Calculated properties

| formula | symmetry | system | functional | result | measured |
|---|---|---|---|---|---|
| fluorite-type tin dioxide | Fm-3m, cubic | - | DFT (PBE) | calculated smallest valence-to-conduction band gap at the same k-point 1.529 eV | SnO2 (P42/mnm): band gap = 3.6 eV (300 K, optical) |
| monoclinic TaMo2GeSi5 | Cm, monoclinic | - | r2SCAN meta-GGA | formation energy from the elements -0.35 eV atom⁻¹ | - |
| cubic PbTiO3 | Pm-3m | at 5 GPa | HSE06 hybrid DFT | calculated electronic band gap 2.73 eV | - |
| monoclinic TiTaCN | Cm, monoclinic | - | PET-MAD-S 1.6 (machine-learned potential) | Voigt–Reuss–Hill shear modulus 160.6 GPa; Young's modulus E in the Hill approximation 397.9 GPa; VRH Poisson's ratio 0.239; longitudinal wave speed cL in a polycrystal 6.793 km s⁻¹; transverse sound velocity vt of the polycrystalline aggregate 3.980 km s⁻¹; elastic-constant Debye temperature TD 601.3 K | - |